| compound | symmetry | case | measured | functional | remark | result |
|---|---|---|---|---|---|---|
| GaSe | - | sheet | - | PBE+D3(BJ) | - | electron affinity 3.80 eV |
| monoclinic GeSi<sub>6</sub> | Cm | neutral silicon vacancy (site 1 of 12), 42-atom simulation cell | - | DFT-LDA | - | calculated gap between filled and empty levels 0.000 eV |
| tetragonal ordered Hf<sub>0.5</sub>Zr<sub>0.5</sub>O<sub>2</sub> | P-4m2 | neutral oxygen vacancy (next to 2 Hf), vs. pure elements, 24 atoms/cell | - | MACE-MPA-0+D3(BJ) (machine-learned potential) | - | formation energy 6.10 eV |
| NiCu6 | C2/m | - | - | GGA-PBEsol | - | volume 11.2 Å³ per atom |
| orthorhombic GdY<sub>5</sub> | Amm2 | - | - | GGA-PBEsol | - | lattice constant a 5.609 Å; lattice constant b 3.585 Å; lattice constant c 18.64 Å |
| tetragonal Ca<sub>3</sub>H<sub>2</sub>I<sub>4</sub> | I4/mmm | - | - | GGA-PBEsol | - | formation energy -1.22 eV per atom |
| w-AlN | - | (10-10) slab, 10.8 Å slab | - | GGA-PBEsol | - | surface energy 2.31 J/m² |
| rutile GeO<sub>2</sub> | P4<sub>2</sub>/mnm | (100) slab, 9.0 Å slab | - | HSE06@PBE | - | ionization energy 9.77 eV |
| Ni4InSb | P-6m2 | - | - | vdW-DF-cx | - | density of states within about 0.2 eV of the Fermi level 0.625 states/eV per atom |
| cubic Cu<sub>3</sub>NF<sub>3</sub> | Pm-3m | nitrogen-site carbon, substitution level 1/4 | - | WC | doubtful: the average over energy may be far from the value at the Fermi level itself, and can even change the other way | density of states within about 0.4 eV of the Fermi level 0.572 states/eV per atom |
| SiGe | C2/c | neutral Ge-on-Si antisite, 64-atom cell, Si-rich | - | PET-OMat-S (machine-learned potential) | - | formation energy -0.01 eV |
| SrAgSF | P4/nmm | (100) surface, 8.1 Å film | - | GGA-PBEsol | - | surface energy 0.77 J/m² |
| hexagonal ZnTe | P6<sub>3</sub>mc | (10-10) slab, 7.5 Å slab | ZnTe (cubic, F-43m): electron affinity 3.5 eV | RPBE+D3 | - | electron affinity 3.34 eV |
| rhombohedral InCu<sub>3</sub>O<sub>2</sub> | R-3m | (0001) slab, 9.8 Å slab | - | GGA-PBE | - | electron affinity 4.23 eV |
| Ba-122 (BaFe<sub>2</sub>As<sub>2</sub>) | - | - | volume 20.43 Å³/atom (293 K, diffraction) | GGA-PBE | doubtful | volume 19.8 Å³ per atom |
| alpha-quartz SiO2 | P3221 | (0001) surface, 7.3 Å film | SiO2 (amorphous): electron affinity 0.9 eV (298 K) | HSE06@PBE | - | electron affinity 4.34 eV |